Relaxed structures from a DFT study of Re on Ga's site in GaP (F-43m)

They can include metastable forms and reference structures, such as a clean host or a free molecule. Learned potentials proposed many of the starting structures, and made any amorphous part.

A periodic cell (Ga26P27Re), relaxed in DD-RSH-CAM:
54
Lattice="-8.178 0 8.178 0 8.178 8.178 -8.178 8.178 0" pbc="T T T"
Ga -0.017 2.713 2.711
Ga -2.735 5.447 2.719
Ga -5.46 8.174 2.718
P -4.098 4.083 4.081
P -6.822 6.81 4.082
P -9.55 9.534 4.083
Ga -2.737 2.72 5.442
Ga -5.461 5.447 5.443
Ga -0.018 5.444 5.444
Ga -8.188 8.172 5.443
Ga -2.736 8.176 5.444
Ga -5.465 10.899 5.447
P -6.824 4.086 6.806
P -9.549 6.808 6.807
P -4.099 6.811 6.804
P -12.273 9.534 6.807
P -6.824 9.532 6.808
P -9.55 12.254 6.806
Ga -5.467 2.713 8.16
Ga -8.187 5.446 8.17
Ga -2.735 5.444 8.159
Ga -10.913 8.171 8.169
Ga -5.46 8.171 8.17
Ga -8.187 10.896 8.17
Ga -2.729 10.891 8.178
Ga -5.46 13.621 8.18
Re -8.184 16.322 8.173
P -9.55 4.086 9.534
P -12.273 6.811 9.536
P -6.825 6.809 9.533
P -15.045 9.488 9.489
P -9.549 9.532 9.533
P -4.101 9.534 9.533
P -12.279 12.256 9.531
P -6.823 12.254 9.535
P -9.509 15.015 9.492
Ga -5.463 5.447 10.894
Ga -8.187 8.171 10.898
Ga -2.729 8.178 10.889
Ga -10.91 10.899 10.892
Ga -5.46 10.897 10.898
Ga -8.18 13.621 10.897
P -9.553 6.811 12.259
P -6.824 9.535 12.258
P -12.277 9.551 12.258
P -15.003 12.257 12.256
P -9.55 12.258 12.261
P -12.276 14.993 12.259
Ga -5.467 8.178 13.629
Ga -8.182 10.892 13.628
Ga -10.913 13.625 13.623
P -9.506 9.487 15.029
P -12.273 12.256 14.986
P -15.042 15.015 15.027

A periodic cell (Ga26P27Re, charge -1, net moment 1 μB), relaxed in DD-RSH-CAM:
54
Lattice="-8.178 0 8.178 0 8.178 8.178 -8.178 8.178 0" pbc="T T T"
Ga -2.72 5.436 2.714
Ga -5.439 8.172 2.742
Ga -8.158 10.874 2.719
P -4.093 4.081 4.087
P -6.815 6.804 4.09
P -9.546 9.535 4.086
Ga -8.18 8.172 5.445
Ga -2.75 8.168 5.426
Ga -5.464 5.436 5.46
Ga -10.906 10.898 5.452
P -6.822 4.058 6.815
P -9.543 6.806 6.815
P -4.094 6.804 6.811
P -12.273 9.535 6.811
P -6.82 9.54 6.813
P -9.547 12.27 6.809
Re -8.198 0.086 8.161
Ga -8.183 5.43 8.174
Ga -10.913 8.173 8.177
Ga -5.452 8.173 8.173
Ga -13.641 10.872 8.199
Ga -8.181 10.915 8.176
Ga -2.735 10.885 8.15
Ga -10.878 13.657 8.191
P -9.541 4.058 9.535
P -12.268 6.805 9.543
P -6.821 6.806 9.535
P -14.995 9.451 9.545
P -9.544 9.54 9.537
P -4.09 9.534 9.538
P -12.268 12.27 9.531
P -6.815 12.271 9.543
P -9.449 15.06 9.457
Ga -8.184 8.173 10.904
Ga -10.911 10.908 10.903
Ga -5.458 10.896 10.898
Ga -13.63 13.626 10.904
Ga -8.197 13.654 10.879
Ga -10.878 16.333 10.872
P -9.546 6.803 12.261
P -6.818 9.535 12.265
P -12.271 9.55 12.263
P -15.001 12.271 12.267
P -9.547 12.276 12.256
P -12.273 15.009 12.263
Ga -13.631 10.908 13.625
Ga -8.206 10.887 13.618
Ga -10.914 13.628 13.622
Ga -16.343 13.656 13.653
Ga -13.664 16.333 13.657
P -9.571 9.491 14.957
P -12.278 12.276 14.992
P -15.082 15.061 15.084
Ga -13.659 13.656 16.339

A periodic cell (Ga26P27Re, charge -2), relaxed in DD-RSH-CAM:
54
Lattice="-8.178 0 8.178 0 8.178 8.178 -8.178 8.178 0" pbc="T T T"
Ga -2.716 5.42 2.708
Ga -5.447 8.185 2.737
P -4.091 4.068 4.088
P -6.808 6.792 4.087
P -9.549 9.527 4.079
Ga -2.767 8.126 5.407
Ga -8.178 8.164 5.436
Ga -5.468 5.42 5.467
Ga -10.901 10.887 5.458
P -6.822 4.035 6.819
P -9.545 6.8 6.814
P -4.094 6.782 6.819
P -12.282 9.527 6.809
P -6.819 9.536 6.811
P -9.548 12.274 6.808
Re -8.276 0.192 8.086
Ga -2.752 10.887 8.137
Ga -8.186 5.413 8.171
Ga -10.923 8.165 8.179
Ga -5.45 8.165 8.17
Ga -13.66 10.834 8.232
Ga -8.179 10.921 8.177
Ga -10.849 13.674 8.223
P -9.381 15.101 9.409
P -9.538 4.035 9.535
P -12.275 6.794 9.548
P -6.823 6.794 9.532
P -15.022 9.373 9.522
P -9.546 9.536 9.536
P -4.083 9.523 9.538
P -12.27 12.263 9.522
P -6.809 12.273 9.55
Ga -10.851 16.297 10.848
Ga -8.186 8.165 10.904
Ga -16.306 10.836 10.881
Ga -10.918 10.905 10.91
Ga -5.458 10.88 10.896
Ga -13.625 13.611 10.907
Ga -8.215 13.675 10.858
P -9.549 12.286 12.245
P -9.538 6.781 12.258
P -12.273 9.537 12.261
P -6.817 9.523 12.269
P -15.007 12.263 12.265
P -12.277 15.014 12.26
Ga -13.623 10.905 13.618
Ga -8.214 10.889 13.6
Ga -10.922 13.62 13.615
Ga -16.312 13.672 13.68
Ga -13.692 16.297 13.683
P -9.662 9.533 14.861
P -12.292 12.288 14.991
P -15.136 15.103 15.149
Ga -13.686 13.679 16.321

A periodic cell (Ga26P27Re, charge +4), relaxed in DD-RSH-CAM with forces of up to 0.14 eV/Å left:
54
Lattice="-8.178 0 8.178 0 8.178 8.178 -8.178 8.178 0" pbc="T T T"
Ga -2.811 2.825 0.101
Ga -5.41 5.42 0.078
Ga -5.441 2.748 2.732
Ga -2.74 5.442 2.743
Ga -2.777 0.078 2.782
Ga -0.086 2.802 2.797
Ga -8.105 5.42 2.765
Ga -5.392 8.102 2.786
P -4.085 4.077 4.093
P -6.814 6.815 4.114
P -9.521 9.517 4.114
Ga -5.395 0.079 5.397
Ga -2.731 2.737 5.448
Ga -8.081 2.825 5.363
Ga -5.438 5.441 5.434
Ga -0.074 5.413 5.408
Ga -2.808 8.092 5.37
Ga -10.889 5.479 5.467
Ga -8.165 8.168 5.485
Ga -5.478 10.9 5.474
P -6.828 4.117 6.831
P -9.539 6.821 6.817
P -4.114 6.817 6.819
P -12.242 9.516 6.834
P -6.817 9.542 6.816
P -9.527 12.241 6.829
Ga -5.384 2.801 8.087
Ga -2.772 5.411 8.1
Ga -8.178 5.491 8.178
Ga -10.871 8.169 8.191
Ga -5.486 8.172 8.167
Ga -8.175 10.873 8.18
Re -8.162 16.285 8.194
P -15.089 9.471 9.438
P -9.523 4.117 9.531
P -12.24 6.816 9.544
P -6.816 6.821 9.54
P -9.539 9.542 9.54
P -4.111 9.516 9.526
P -6.823 12.242 9.533
P -9.525 15.032 9.509
P -12.268 12.273 9.561
Ga -5.468 5.473 10.888
Ga -8.189 8.173 10.87
Ga -10.885 10.899 10.876
P -9.535 6.818 12.243
P -6.829 9.518 12.244
P -12.27 9.601 12.265
P -14.97 12.275 12.27
P -9.573 12.277 12.259
P -12.267 14.978 12.266
P -12.272 12.277 14.964
P -15.017 15.034 15.016
P -9.41 9.437 15.135

A periodic cell (Ga26P27Re, charge -4), relaxed in DD-RSH-CAM:
54
Lattice="-8.178 0 8.178 0 8.178 8.178 -8.178 8.178 0" pbc="T T T"
Ga -5.455 8.178 2.73
P -4.086 4.083 4.091
P -6.819 6.774 4.072
P -9.533 9.544 4.071
Ga -8.166 8.168 5.427
Ga -5.466 5.443 5.482
Ga -10.898 10.879 5.464
P -6.812 4.048 6.828
P -9.541 6.81 6.817
P -4.056 6.778 6.823
P -12.293 9.541 6.826
P -6.8 9.541 6.801
P -9.544 12.273 6.811
Re -8.202 0.256 8.158
Ga -8.174 5.427 8.182
Ga -10.931 8.168 8.191
Ga -5.422 8.173 8.165
Ga -8.176 10.912 8.18
Ga -13.663 10.866 8.268
Ga -10.807 13.666 8.252
P -9.346 15.117 9.368
P -9.529 4.049 9.542
P -12.289 6.777 9.536
P -6.811 6.822 9.541
P -4.061 9.541 9.535
P -12.264 12.294 9.54
P -6.809 12.276 9.547
P -14.972 9.454 9.578
P -9.555 9.54 9.555
Ga -8.247 13.663 10.824
Ga -10.813 16.291 10.823
Ga -10.879 5.444 10.884
Ga -8.189 8.171 10.931
Ga -16.273 10.87 10.879
Ga -10.934 10.916 10.927
Ga -5.456 10.879 10.894
Ga -13.612 13.623 10.918
P -9.533 6.774 12.293
P -12.273 9.536 12.262
P -6.817 9.543 12.288
P -14.985 12.295 12.265
P -9.548 12.283 12.26
P -12.264 15.047 12.269
Ga -10.911 8.173 13.614
Ga -13.607 10.918 13.6
Ga -10.922 13.611 13.616
Ga -8.241 10.883 13.657
Ga -16.283 13.662 13.718
Ga -13.717 16.289 13.716
P -9.597 9.499 14.922
P -12.277 12.284 14.995
P -15.181 15.117 15.178
Ga -10.868 10.879 16.287
Ga -13.72 13.669 16.285

A periodic cell (Ga26P27Re, charge -3, net moment 1 μB), relaxed in DD-RSH-CAM:
54
Lattice="-8.178 0 8.178 0 8.178 8.178 -8.178 8.178 0" pbc="T T T"
P -4.088 4.07 4.082
P -6.814 6.778 4.068
P -9.538 9.526 4.064
Ga -2.738 8.148 5.42
Ga -8.172 8.158 5.423
Ga -10.902 10.872 5.45
Ga -5.464 5.429 5.465
P -6.815 4.039 6.816
P -9.544 6.797 6.806
P -4.07 6.775 6.815
P -12.292 9.526 6.811
P -6.809 9.528 6.801
P -9.548 12.259 6.799
Re -8.238 0.21 8.113
Ga -8.178 5.418 8.168
Ga -10.929 8.159 8.175
Ga -5.431 8.16 8.162
Ga -13.66 10.847 8.246
Ga -8.177 10.909 8.17
Ga -10.828 13.66 8.232
P -9.359 15.089 9.376
P -9.53 4.04 9.531
P -12.286 6.781 9.533
P -6.813 6.8 9.533
P -15.002 9.42 9.539
P -9.548 9.528 9.537
P -4.066 9.522 9.53
P -12.265 12.269 9.525
P -6.806 12.26 9.543
Ga -8.232 13.658 10.835
Ga -10.824 16.277 10.823
Ga -10.888 5.428 10.877
Ga -13.636 8.183 10.896
Ga -8.185 8.161 10.913
Ga -16.286 10.85 10.874
Ga -10.926 10.901 10.913
Ga -5.452 10.869 10.89
Ga -13.613 13.61 10.909
P -9.548 12.275 12.246
P -9.532 6.771 12.268
P -12.271 9.521 12.254
P -6.815 9.524 12.275
P -14.992 12.269 12.258
P -12.269 15.029 12.258
Ga -13.611 10.902 13.601
Ga -8.225 10.881 13.621
Ga -10.925 13.609 13.605
Ga -16.295 13.654 13.687
Ga -13.71 16.276 13.699
P -9.624 9.518 14.889
P -12.282 12.277 14.985
P -15.166 15.088 15.156
Ga -10.896 10.879 16.295
Ga -13.701 13.663 16.292

A periodic cell (Ga26P27Re, charge -2, net moment 2 μB), relaxed in DD-RSH-CAM with forces of up to 0.14 eV/Å left:
54
Lattice="-8.178 0 8.178 0 8.178 8.178 -8.178 8.178 0" pbc="T T T"
P -4.098 4.077 4.082
P -6.83 6.796 4.063
P -9.548 9.533 4.056
Ga -5.463 5.457 5.45
Ga -8.187 8.17 5.424
Ga -10.917 10.871 5.443
Ga -8.157 13.63 5.484
P -6.82 4.078 6.806
P -9.555 6.809 6.803
P -4.073 6.798 6.813
P -12.305 9.532 6.811
P -6.815 9.53 6.8
P -9.558 12.247 6.799
Ga -5.505 13.633 8.136
Re -8.19 0.07 8.168
Ga -8.187 5.44 8.171
Ga -10.935 8.17 8.17
Ga -5.439 8.17 8.169
Ga -13.665 10.885 8.213
Ga -8.188 10.897 8.169
Ga -10.867 13.634 8.203
P -9.424 15.015 9.42
P -9.552 4.078 9.537
P -12.299 6.799 9.527
P -6.818 6.809 9.539
P -15.019 9.496 9.527
P -9.559 9.53 9.541
P -4.069 9.532 9.53
P -6.817 12.247 9.539
P -12.278 12.268 9.528
Ga -10.846 16.294 10.832
Ga -10.911 5.457 10.89
Ga -13.66 8.194 10.881
Ga -8.189 8.17 10.916
Ga -16.325 10.888 10.876
Ga -10.93 10.905 10.911
Ga -5.458 10.873 10.896
Ga -13.622 13.622 10.911
Ga -8.218 13.629 10.857
P -9.545 6.796 12.279
P -12.276 9.524 12.259
P -6.826 9.533 12.284
P -15.003 12.269 12.257
P -9.552 12.268 12.26
P -12.275 15.035 12.26
Ga -10.892 8.197 13.637
Ga -13.624 10.904 13.606
Ga -8.226 10.892 13.642
Ga -10.93 13.622 13.607
Ga -13.706 16.293 13.687
P -9.536 9.507 14.989
P -12.276 12.267 14.987
P -15.125 15.014 15.102
Ga -10.888 10.889 16.306

A periodic cell (Ga26P27Re, charge -2), relaxed in DD-RSH-CAM with forces of up to 0.18 eV/Å left:
54
Lattice="-8.178 0 8.178 0 8.178 8.178 -8.178 8.178 0" pbc="T T T"
Ga -8.129 10.842 2.711
Ga -5.435 8.164 2.752
P -4.097 4.074 4.082
P -6.81 6.79 4.088
P -9.555 9.528 4.075
Ga -2.77 8.134 5.402
Ga -8.18 8.17 5.431
Ga -10.911 10.887 5.45
Ga -5.474 5.417 5.471
P -6.831 4.029 6.826
P -9.551 6.807 6.808
P -4.095 6.787 6.811
P -12.288 9.527 6.803
P -6.82 9.539 6.805
P -9.555 12.274 6.8
Re -8.242 0.202 8.119
Ga -2.743 10.871 8.129
Ga -8.188 5.426 8.169
Ga -10.931 8.169 8.176
Ga -5.448 8.171 8.165
Ga -13.653 10.84 8.232
Ga -8.186 10.918 8.171
Ga -10.847 13.684 8.217
P -9.378 15.112 9.406
P -9.531 4.029 9.526
P -12.277 6.793 9.548
P -6.823 6.804 9.531
P -9.555 9.539 9.534
P -4.084 9.522 9.539
P -12.265 12.272 9.52
P -6.813 12.268 9.547
P -14.987 9.38 9.559
Ga -10.855 16.293 10.847
Ga -10.892 5.417 10.878
Ga -8.192 8.171 10.904
Ga -10.924 10.906 10.912
Ga -5.459 10.88 10.894
Ga -13.628 13.616 10.903
Ga -8.216 13.673 10.857
P -9.547 12.28 12.25
P -9.546 6.785 12.254
P -12.271 9.533 12.263
P -6.816 9.522 12.266
P -15.009 12.272 12.268
P -12.276 15.008 12.26
Ga -13.621 10.906 13.612
Ga -8.221 10.872 13.606
Ga -10.923 13.615 13.615
Ga -16.318 13.681 13.679
Ga -13.692 16.293 13.677
P -9.641 9.482 14.88
P -12.288 12.28 14.995
P -15.141 15.114 15.149
Ga -13.689 13.677 16.319

A periodic cell (Ga26P27Re, charge -1, atomic moments summing to 0.6 μB), relaxed in r2SCAN:
54
Lattice="-8.178 0 8.178 0 8.178 8.178 -8.178 8.178 0" pbc="T T T"
Ga -2.728 5.443 2.729
Ga -5.44 8.183 2.746
Ga -8.168 10.883 2.733
P -4.09 4.075 4.098
P -6.813 6.811 4.098
P -9.549 9.538 4.099
Ga -2.745 8.18 5.439
Ga -5.458 5.442 5.46
Ga -8.18 8.179 5.454
Ga -10.898 10.907 5.467
P -6.818 4.071 6.822
P -9.541 6.81 6.823
P -4.093 6.809 6.816
P -12.267 9.539 6.817
P -6.815 9.541 6.821
P -9.541 12.279 6.822
Re -8.197 0.08 8.174
Ga -8.18 5.441 8.182
Ga -10.91 8.179 8.182
Ga -5.451 8.177 8.182
Ga -13.634 10.883 8.198
Ga -8.181 10.915 8.183
Ga -2.739 10.895 8.172
Ga -10.888 13.654 8.198
P -9.542 4.073 9.547
P -6.819 6.81 9.544
P -9.544 9.54 9.547
P -12.273 12.272 9.546
P -6.82 12.28 9.544
P -9.461 15.051 9.476
P -12.267 6.811 9.55
P -14.995 9.471 9.551
P -4.096 9.538 9.552
Ga -8.181 8.177 10.911
Ga -10.909 10.912 10.91
Ga -5.462 10.91 10.9
Ga -13.628 13.636 10.913
Ga -8.198 13.652 10.896
Ga -10.882 16.342 10.886
P -9.547 6.809 12.271
P -6.811 9.538 12.266
P -12.269 9.554 12.272
P -14.996 12.273 12.27
P -9.552 12.275 12.273
P -12.272 15.016 12.27
Ga -13.63 10.912 13.632
Ga -8.191 10.895 13.622
Ga -10.915 13.639 13.628
Ga -16.342 13.656 13.655
Ga -13.658 16.343 13.661
P -9.565 9.512 14.971
P -12.27 12.277 14.995
P -15.073 15.06 15.083
Ga -13.652 13.658 16.345
